Computed values

compound & space group & case & method & result & measured \\
\hline
(321)-oriented Y$_{4}$Ge$_{3}$ surface & I$\bar{4}$3d & - & DFT (r2SCAN) & surface energy 1.30 J/m² & - \\
ZrCo2Al5 & I4/mmm & (001) surface, slab: large & DFT (r2SCAN) & adsorption energy of H by r2SCAN -0.65 eV; adsorption energy of N by r2SCAN -1.79 eV; adsorption energy of H less that of N by r2SCAN 1.14 eV & - \\
HfTmLiSe$_{4}$ & P4$_{1}$22 & elements: metals & r2SCAN+rVV10 & energy of the cheapest swap of two unlike atoms 0.17 eV & - \\
titanium dioxide-II & - & - & r2SCAN+U & volume 10.3 Å³ per atom & TiO2 (P42/mnm): volume 10.39 Å³/atom (300 K, diffraction) \\